First-principles data

ilmenite NiTiO3 | rigid-ion Morse (force field) | volume: 10.4 Å³ per atom [lab value: volume 10.08 Å³/atom (diffraction)]